| crystal | symmetry | case | functional | remark | result | expt. |
|---|---|---|---|---|---|---|
| AgLaO2 | #194 | - | GGA-PBEsol | without LO-TO splitting | ω_max(Γ) 628 cm-1 | - |
| ordered AlAs0.5Sb0.5 | #123 | under 1 GPa pressure | PET-OMAD-S (machine-learned potential) | - | mean atomic volume 20 Å^3/atom | - |
| AgCu2Al3O6 | C2/m | -1.5% biaxial strain in the (001) plane, other dimensions held | GGA-PBEsol | - | electron effective mass 0.66 m₀ | - |
| ordered Mg1.5Zn0.5SiO4 | #166 | - | AM05 | - | harmonic mean of the directional hole effective masses 1.371 m₀ | - |
| K5AgS3 | #189 | - | LDA | - | electron effective mass 0.30 m₀ | - |
| ordered SnS1.5Se0.5 | #156 | - | PBE+D3(BJ) | - | electron effective mass 0.33 m₀ | - |
| YCo3B2 | #191 | (0001) biaxial strain, ε = +1% | GGA-PBE | - | a-axis lattice constant 5.050 Å; c-axis length 2.994 Å; density 7.213 g/cm^3; mean nearest-neighbor separation 2.227 Å; distance from yttrium to the closest atom in its first coordination shell 2.916 Å; longest center-to-vertex distance in the Y coordination polyhedron 2.994 Å | unstrained YCo3B2 (P6/mmm): a = 5.051, c = 3.035 Å (diffraction) |
| AlAs | - | -4.5% biaxial strain parallel to (110), zero out-of-plane strain | LDA | - | strain energy 55.65 meV/atom; average in-plane stress (σ_xx + σ_yy)/2 (tensile > 0) -9.661 GPa | - |
| Y5AsSe3Te3 | P3m1 | - | LDA | - | mean atomic volume 27 Å^3/atom | - |
| CoNi2B3 | C2/m | at 1.5 GPa | LDA | - | calculated VBM–CBM gap 0.0 eV | - |
| Si4C3Ge | #186 | uniaxial strain ε = -3% along [0001] | GGA-PBEsol | - | strain energy 14.80 meV/atom; longitudinal stress in uniaxial tension (+) or compression (−) -12.53 GPa | - |
| In3AlGa2P6 | #157 | +2% biaxial strain parallel to (0001), zero out-of-plane strain | PET-OMat-S (machine-learned potential) | - | strain energy 9.151 meV/atom; average in-plane stress (σ_xx + σ_yy)/2 (tensile > 0) 2.970 GPa | - |